Computed values

We ran PBEsol on BaSn2PAs (P4mm) (at 6 GPa) and found that its calculated Eg is 0.0 eV.
When AlB3N4 (Imm2, No. 44) (at 0.5 GPa) is calculated with PBEsol+D3(BJ), the calculated Eg is 3.0 eV.
We ran r2SCAN on hcp Mg (P63/mmc) (at 8 GPa) and found that its calculated Eg is 0.0 eV. In the lab, Mg (P63/mmc) at ambient pressure shows a band gap of 0 eV (a metal, no gap).
We ran PBE on Tl2Te5 (I4/m, No. 87) (remark: doubtful: the k-points may have missed a band edge, or a crossing of bands) and found that its calculated Eg is 0.2 eV.